Simulation summary

[PBEsol] calcite-type ZnCO3, -3.6% uniaxial strain along [0001]: static dielectric constant = 10.0 [lab value: unstrained ZnCO3 (R-3c): static permittivity 9.58 (powder, coaxial line at 900 MHz)]
[PBEsol] ordered Hf0.5Zr0.5SnO4 (#115): static dielectric constant = 10.9
[PBE] ordered ZnS0.5Te0.5 (#115), -3% biaxial strain in the (001) plane (remark: doubtful): static dielectric constant = 11.0
[PBE+D3(BJ)] 3R-MoSSe (R3m): static dielectric constant = 14.4
[PBEsol] AlSb, +3% uniaxial strain along [001], other dimensions held (remark: doubtful): static dielectric constant = 13.9 [lab value: unstrained AlSb (zincblende, F-43m): static permittivity 11]
[r2SCAN] β-HGaO2: static dielectric constant = 11.9
[PBEsol] rocksalt AgCl, +0.75% uniaxial strain along [110]: static dielectric constant = 12.2 [lab value: unstrained AgCl (Fm-3m): static permittivity 12.3 (at 2 MHz)]
[PBEsol] ordered Mg0.25Cd0.25Zn0.5Te (#6) (remark: doubtful): static dielectric constant = 10.9
[PBEsol] HfNiGe (F-43m) (remark: doubtful): static dielectric constant = 24.0
[PBEsol] 4H diamond (C) (P63/mmc), +1.6% uniaxial strain along [0001]: static dielectric constant = 5.9 [lab value: unstrained C (diamond, Fd-3m): static permittivity 5.68]
[PBEsol] CsH2PO4 (P21), -2.4% biaxial strain in the (001) plane, other dimensions held: static dielectric constant = 8.1 [lab value: unstrained CsH2PO4 (P21/m): static permittivity 6.15 (285 K, at 9.5 GHz)]
[PBEsol] Zr3Ge3N8 (#44) (remark: doubtful): static dielectric constant = 33.5